Computed values

We ran BLYP on rock-salt AgCl and found that its volume per atom is 24 Å^3/atom. Experimentally, it has a volume of 21.33 Å³/atom (diffraction). When PdCoSbAs [#25] is calculated with PET-OMat-S (machine-learned potential), the volume per atom is 17 Å^3/atom. When low-cristobalite GaPO4 is calculated with LDA, the volume per atom is 13 Å^3/atom. In experiments on GaPO4 (C2221), the volume is 13.89 Å³/atom (diffraction). When Nb2PSbS2 [#8] is calculated with GGA-PBE, the volume per atom is 19 Å^3/atom. When Sn2Ge2Se2TeS [Pm] (1 + 1 superlattice) is calculated with rVV10, the volume per atom is 27 Å^3/atom. We ran SevenNet-0 (machine-learned potential) on In2SbAs [#156] (2/2 SL) and found that its volume per atom is 33 Å^3/atom. We ran r²SCAN on PbSnCSi [#6] (4/4 SL) and found that its volume per atom is 23 Å^3/atom. When α-SnSe [#62] is calculated with LDA, the volume per atom is 26 Å^3/atom. When SnSe (Fm-3m) is measured, the volume is 27.27 Å³/atom (diffraction). When rock-salt LiCl [Fm-3m] is calculated with PET-MAD-S 1.6 (machine-learned potential), the volume per atom is 17 Å^3/atom. In experiments on it, the volume is 17.00 Å³/atom (diffraction). When TaNbP2 [Imm2] is calculated with GGA-PBE, the volume per atom is 16 Å^3/atom. When Ag3Al3Li2 [#59] (2/2 SL) is calculated with GGA-PBEsol, the volume per atom is 16 Å^3/atom. When Pb4C2SiGe [#6] (2/2 SL) is calculated with PET-MAD-S 1.6 (machine-learned potential), the volume per atom is 25 Å^3/atom. When PbSnSSe [#6] (2/2 SL) is calculated with LDA, the volume per atom is 25 Å^3/atom. We ran GGA-PBEsol on GaAlY6C2 [#166] (2/2 SL) and found that its volume per atom is 22 Å^3/atom. We ran MACE-MPA-0 (machine-learned potential) on SnP [#164] (remark: doubtful: it relaxed to a cell whose proportions differ from the given one's by over 8%) and found that its volume per atom is 25 Å^3/atom. When TaTiNb2Re4 [P2/m] (1 + 1 superlattice) is calculated with GGA-PBE, the volume per atom is 16 Å^3/atom.